2H-WSe₂, Sb dopant on a W site, in the growth environment that most promotes this defect; r2SCAN+rVV10 with HSE06 band edges; formation energy with Fermi level in mid gap: 3.26 eV
triclinic Ba₂BiZrO₆(021) surface (P1̄), O-terminated, with O beneath; r2SCAN; outer atoms move out from slab middle (O): -0.54 Å
cubic EuFe₄P₁₂(100) surface (Im3̄), terminated by 4 P, with 4 Fe beneath; r2SCAN; work function: 4.90 eV
chalcopyrite AgInSe₂(101) surface (I4̄2d), Se-terminated, with In, Se and In beneath, from the bulk band edges; r2SCAN+rVV10; electron affinity: 5.28 eV
Pb2CdO2Cl2 (C2/m), (20-3) surface, ending in Cl over Pb, Cd and O, from the bulk band edges; HSE06; electron affinity: 3.29 eV
Zn2Si2SbAs3 (C2), As vacancy, site 4c at 0.25 0.27 0.74, in the growth that favours it most; r2SCAN with HSE06 band edges (remark: further charges may be stable); formation energy with Fermi level in mid gap: 2.11 eV
Sc₀.₅Mg₀.₅Se (Fm3̄m), statistically disordered mixed crystal; r2SCAN; volume: 20.5 Å³/atom
monoclinic Na₂SeO₃ (P2₁/c), Naᵢ diffusion, ion charge: 1, path: the easiest that leads in all three directions; r2SCAN on a learned potential's paths; migration barrier in all three directions: 0.52 eV
w-AlN, Li dopant on an Al site adjacent to a Zn dopant on an Al site; PBE0; transition level above valence band (+1/0): 0.68 eV; transition level above valence band (0/-1): 1.29 eV; transition level above valence band (-1/-2): 2.04 eV; transition level above valence band (-2/-3): 3.10 eV
orthorhombic Ge₄Se₃S(100) surface (Pmn2₁), Ge₂SeS-terminated, with Ge₂Se₂ beneath, from the bulk band edges; r2SCAN; electron affinity: 3.60 eV
triclinic CuC₆O₄N₈H₄ (P1̄); r2SCAN+rVV10; computed layer band gap: 1.55 eV
triclinic Pr₂SiO₄(CN₂) (P1̄), (100) face, N-terminated, with Pr beneath, from the bulk band edges; HSE06 (remark: 4f levels left out); ionization potential: 5.81 eV
C4H10N4Na2O7 (P-1); r2SCAN+rVV10; nearest neighbours (O–H): 0.98 Å; nearest neighbours (C–H): 1.09 Å; nearest neighbours (C–O): 1.21 Å; nearest neighbours (O–N): 1.27 Å; nearest neighbours (C–N): 1.47 Å; nearest neighbours (Na–O): 2.33 Å
rhombohedral NaGdSe₂(101̄1) surface (R3̄m), terminated by half a layer of Na, with Se beneath; r2SCAN+rVV10; filled surface states above valence top: 0.10 eV; tensile surface stress averaged over directions: 0.1 N/m
Sb2Se3 (R-3c), (0001) surface, ending in Sb over 3 Se, from the bulk band edges; HSE06; ionization potential: 3.98 eV [observed: Sb2Se3 (orthorhombic, Pbnm setting, Pnma): ionisation energy 5.13 eV ((100) face, XPS valence band edge and secondary electron cut-off)]
MgAl2TiO6 (R3), Co on Mg's site; HSE06; transition level above valence band (+2/+1): 0.67 eV; transition level below conduction band (+2/+1): 4.57 eV; transition level above valence band (+1/0): 1.79 eV; transition level below conduction band (+1/0): 3.45 eV; transition level above valence band (0/-1): 5.02 eV; transition level below conduction band (0/-1): 0.22 eV